MACE-MPA-0 (machine-learned potential) predicts that NbW3CN3 (space group Cm, monoclinic) (remark: without LO-TO splitting) has a highest phonon wavenumber at q = 0 (without LO–TO splitting) of 516 cm^-1.
MACE-MPA-0 (machine-learned potential) gives CaCd2ZnO4 (space group Amm2, orthorhombic) (remark: without LO-TO splitting) a highest phonon wavenumber at q = 0 (without LO–TO splitting) of 473 cm^-1.
SevenNet-l3i5 (machine-learned potential) predicts that LiScCu2O4 (space group P4/mmm, tetragonal) (remark: without LO-TO splitting) has a highest phonon wavenumber at q = 0 (without LO–TO splitting) of 673 cm^-1.
GFN1-xTB (tight binding) predicts that wurtzite SiGe (remark: without LO-TO splitting) has a highest phonon wavenumber at q = 0 (without LO–TO splitting) of 333 cm^-1. Measurements on Si0.5Ge0.5 (diamond-type random alloy, Fd-3m) find a highest zone-centre phonon of 490 cm⁻¹ (film, 300 K, Raman scattering).
MACE-MPA-0 (machine-learned potential) gives CdZnSeTe (space group R3m, rhombohedral) (+2.4% biaxial (10-10) strain at constant perpendicular cell length) (remark: without LO-TO splitting) a highest phonon wavenumber at q = 0 (without LO–TO splitting) of 148 cm^-1.
PET-MAD-S 1.6 (machine-learned potential) gives Pt4GeHf (space group P-6m2, hexagonal) (remark: without LO-TO splitting) a highest phonon wavenumber at q = 0 (without LO–TO splitting) of 180 cm^-1.
PET-OMat-S (machine-learned potential) gives Sn2CGe (space group P-4m2, tetragonal) (remark: without LO-TO splitting) a highest phonon wavenumber at q = 0 (without LO–TO splitting) of 448 cm^-1.
PET-OMat-S (machine-learned potential) predicts that HfZr2TiN4 (space group Pmm2, orthorhombic) (remark: without LO-TO splitting) has a highest phonon wavenumber at q = 0 (without LO–TO splitting) of 652 cm^-1.
PET-OMAD-S (machine-learned potential) predicts that wurtzite AlP (space group P63mc) (-2% uniaxial strain along [1-100]) (remark: without LO-TO splitting) has a highest phonon wavenumber at q = 0 (without LO–TO splitting) of 438 cm^-1.
PBE+D3 predicts that Ga2AlAs2Bi (space group I-4m2, tetragonal) (remark: without LO-TO splitting) has a highest phonon wavenumber at q = 0 (without LO–TO splitting) of 344 cm^-1.
PBEsol predicts that InGaSb2 (space group P3m1) (-1% biaxial strain in the (0001) plane) (remark: without LO-TO splitting) has a highest phonon wavenumber at q = 0 (without LO–TO splitting) of 211 cm^-1.
PBE+D3(BJ) predicts that BiSbSeTe2 (space group P21/m, monoclinic) (biaxial ε_∥ = +1.6%, (010) plane) (remark: without LO-TO splitting) has a highest phonon wavenumber at q = 0 (without LO–TO splitting) of 170 cm^-1.
PET-MAD-S 1.6 (machine-learned potential) predicts that BaSrF2I2 (space group R-3m, rhombohedral) (remark: without LO-TO splitting) has a highest phonon wavenumber at q = 0 (without LO–TO splitting) of 219 cm^-1.
MACE-MPA-0 (machine-learned potential) predicts that VMoN2 (space group P-6m2) (+2% biaxial strain in the (0001) plane, other dimensions held) (remark: without LO-TO splitting) has a highest phonon wavenumber at q = 0 (without LO–TO splitting) of 537 cm^-1.
r2SCAN+rVV10 gives BN (boron nitride) (space group P-6m2, hexagonal) (biaxial ε_∥ = +3%, (0001) plane) (remark: without LO-TO splitting) a highest phonon wavenumber at q = 0 (without LO–TO splitting) of 1208 cm^-1. When unstrained BN (hexagonal, AA' stacking, P63/mmc) is measured, the highest zone-centre phonon is 1367 cm⁻¹ (infrared spectroscopy).
MACE-MPA-0 (machine-learned potential) gives PtCo2NiSi4 (space group Pm, monoclinic) (remark: without LO-TO splitting) a highest phonon wavenumber at q = 0 (without LO–TO splitting) of 391 cm^-1.